We ran r2SCAN+U on Cs5Co2F12 in R3m (remark: the magnetic order is undecided) and found that its largest local moment is 0.91 μB, its volume magnetization μ0M is 0.03 T and its energy of the lowest non-ferromagnetic order relative to the ferromagnetic state is 0.0 meV per magnetic atom.

When FeN2Re in P63/mmc is calculated with r2SCAN, the largest local moment is 3.08 μB, the volume magnetization μ0M is 0.94 T, the Fermi-level spin polarization magnitude is 68 % and the energy of the lowest non-ferromagnetic order relative to the ferromagnetic state is 12 meV per magnetic atom.

We ran r2SCAN+U on CrFe3O6 in Cm and found that its largest local moment is 3.91 μB, its volume magnetization μ0M is 0.32 T and its energy of the lowest non-ferromagnetic order relative to the ferromagnetic state is -194 meV per magnetic atom.

When potassium chromium trifluoride in P4/mmm is calculated with r2SCAN+U, the largest local moment is 3.12 μB, the volume magnetization μ0M is 0.00 T and the energy of the lowest non-ferromagnetic order relative to the ferromagnetic state is -20 meV per magnetic atom. Experimentally, KCrF3 (monoclinic perovskite (I112/m), C2/m) has an ordered moment of 3.34 μB (for Cr, 10 K, neutron powder diffraction).

When BrTeTi in Pm is calculated with r2SCAN, the largest local moment is 0.94 μB and the volume magnetization μ0M is 0.14 T.

We ran r2SCAN+U+rVV10 on F2O7V8 in R-3m and found that its largest local moment is 2.33 μB and its volume magnetization μ0M is 1.52 T.

When Ba6GeN3 in P63/m is calculated with r2SCAN, the largest local moment is 0.53 μB, the volume magnetization μ0M is 0.00 T, the Fermi-level spin polarization magnitude is 0.0 % and the energy of the lowest non-ferromagnetic order relative to the ferromagnetic state is -1.1 meV per magnetic atom.

We ran r2SCAN on Ga4NbO8 in C2/m and found that its largest local moment is 0.26 μB, its volume magnetization μ0M is 0.00 T and its energy of the lowest non-ferromagnetic order relative to the ferromagnetic state is -22 meV per magnetic atom.

When cesium manganese chloride in P63/mmc is calculated with r2SCAN+rVV10, the largest local moment is 4.40 μB, the volume magnetization μ0M is 0.00 T and the energy of the lowest non-ferromagnetic order relative to the ferromagnetic state is -45 meV per magnetic atom.

We ran r2SCAN on N2NiW in P63/mmc and found that its largest local moment is 1.37 μB, its volume magnetization μ0M is 0.00 T and its energy of the lowest non-ferromagnetic order relative to the ferromagnetic state is -93 meV per magnetic atom.

When Co2LiMn3O8 in C2/m is calculated with r2SCAN, the largest local moment is 3.20 μB, the volume magnetization μ0M is 0.34 T and the energy of the lowest non-ferromagnetic order relative to the ferromagnetic state is -103 meV per magnetic atom.

We ran r2SCAN on mawsonite (Cu6Fe2S8Sn) and found that its largest local moment is 3.14 μB, its volume magnetization μ0M is 0.00 T and its energy of the lowest non-ferromagnetic order relative to the ferromagnetic state is -215 meV per magnetic atom.